When the (112̄0) surface of BaAlSi (P6̄m2, hexagonal) (4.3-Å-thick slab) is calculated with r2SCAN, the calculated E_g is 0.00 eV.
We ran PBEsol on the (11-20) surface of FeCoNi (P3m1) (3.7 Å film) and found that its calculated E_g is 0.00 eV.
When GaAlSb2 (Pmc21) is calculated with HSE06@PBE, the calculated E_g is 1.04 eV.
When GaAlN₂ (P3m1, trigonal) is calculated with GLLB-SC, the calculated E_g is 4.58 eV.
When Hf₂ZrTiO₈ (I4̄, tetragonal) is calculated with PBEsol, the calculated E_g is 3.39 eV.
When NiPS₄ (C2/m, monoclinic) is calculated with HSE06, the calculated E_g is 0.00 eV.
We ran PBE on a (101) thin film of SrFe₂As₂ (approximately 8 Å thick) (remark: doubtful) and found that its calculated E_g is 0.00 eV.
As measured, bulk Hf3Ge2 (P4/mbm) has a band gap of 0 eV (metallic, no gap). We ran rev-vdW-DF2 on the (100) surface of Hf3Ge2 (P4/mbm) (3.5 Å film) and found that its calculated E_g is 0.00 eV.
Experiment gives BN (R3m) an optical gap of 6.15 eV (film, 1 layer, 4 K, deep-UV reflectance contrast). We ran r²SCAN+rVV10 on a 2D sheet of rhombohedral BN (3 monolayers) and found that its calculated E_g is 4.79 eV.
Experiment gives bulk Sn3N4 (γ, spinel, Fd-3m) a band gap of 1.55 eV. When the (0001) surface of beta-Sn₃N₄ (5.2-Å-thick slab) is calculated with HSE06, the calculated E_g is 0.82 eV.
When Cd3S2Se (Cm) is calculated with HSE06@PBE, the calculated E_g is 1.69 eV.
We ran MS2 on MgZnGe₂O₄ (Pm, monoclinic) and found that its calculated E_g is 1.95 eV.